We ran HSE06+D3(BJ) on Sr2TeI2 in P-3m1 and found that its calculated band gap is 3.53 eV. We ran HSE06 on Mg$_2$ZrTaN$_4$ in Imma (ordered, space group Imma, 46% unlike pairs) and found that its calculated band gap is 0.00 eV. When VRu7 in Fm-3m is calculated with HSE06, the calculated band gap is 0.00 eV. When Pd3PtNi6 in Cm (Cm order with 41% unlike pairs) is calculated with HISS, the calculated band gap is 0.00 eV. When CsScTe2 in Ama2 is calculated with HSE06, the calculated band gap is 2.39 eV. We ran PBEsol on NaAgIn$_2$Se$_4$ in C2 and found that its calculated band gap is 0.57 eV. We ran HSE06 on RuRh$_3$Al$_4$ in P4/mmm and found that its calculated band gap is 0.00 eV. When SiGe5 in P21/m is calculated with HSE06, the calculated band gap is 0.91 eV. When Zr2Ti4GeAs2 in Amm2 (+1% biaxial strain in the (001) plane) is calculated with WC, the calculated band gap is 0.00 eV. When Mg2PbZnS4 in P3m1 (on the lattice of Mg2HgZnS4) is calculated with DD-r2SCANH, the calculated band gap is 2.58 eV. When orthorhombic BaSi$_2$ (ε$_{biax}$ = +1.2% in the (100) plane) is calculated with r2SCANh, the calculated band gap is 1.47 eV. In experiments on unstrained BaSi2 (Pnma), the band gap is 1.24 eV (diffuse reflectance). When Ca$_4$Cu$_2$S$_5$O in C2/m is calculated with PBEsol, the calculated band gap is 0.00 eV. When Ge$_2$Zn$_2$S$_3$Te in Cm (in the Ge$_2$Sn$_2$S$_3$Te lattice) is calculated with HSE06, the calculated band gap is 1.24 eV. We ran LDA on ZnIn$_2$GeO$_6$ in P$\bar{3}$m1 and found that its calculated band gap is 0.00 eV. When Ba2UCoO6 in Fm-3m is calculated with PBEsol (remark: doubtful), the calculated band gap is 0.00 eV. We ran PBEsol+DMFT on TiPt$_2$CoGe$_2$ in P$\bar{6}$m2 (pressurized to 9 GPa) and found that its calculated band gap is 0.00 eV. When Sc$_5$RhZn$_4$ in P4/mmm is calculated with TM, the calculated band gap is 0.00 eV. We ran HISS on Hf4Zr2GaBi2 in Amm2 and found that its calculated band gap is 0.00 eV. We ran PBEsol on Si4CSn3 in R3m (at 1 GPa) and found that its calculated band gap is 0.00 eV. We ran HSE06 on Rb$_2$CuAgHfTe$_4$ in C222 (pressurized to 2 GPa) and found that its calculated band gap is 1.94 eV. When HfCu4Zn in F-43m is calculated with OFR2, the calculated band gap is 0.00 eV. We ran HSE06 on GeTiO$_3$ in P4mm (in the GeZrO$_3$ lattice) and found that its calculated band gap is 2.87 eV. We ran HSE06+D3 on C$_8$H$_9$NOS in P$\bar{1}$ (pressurized to 3 GPa) and found that its calculated band gap is 4.41 eV. When Y$_4$GaAlN$_6$ in C2/m (in the Y$_4$GaScN$_6$ lattice) is calculated with r2SCAN, the calculated band gap is 1.34 eV.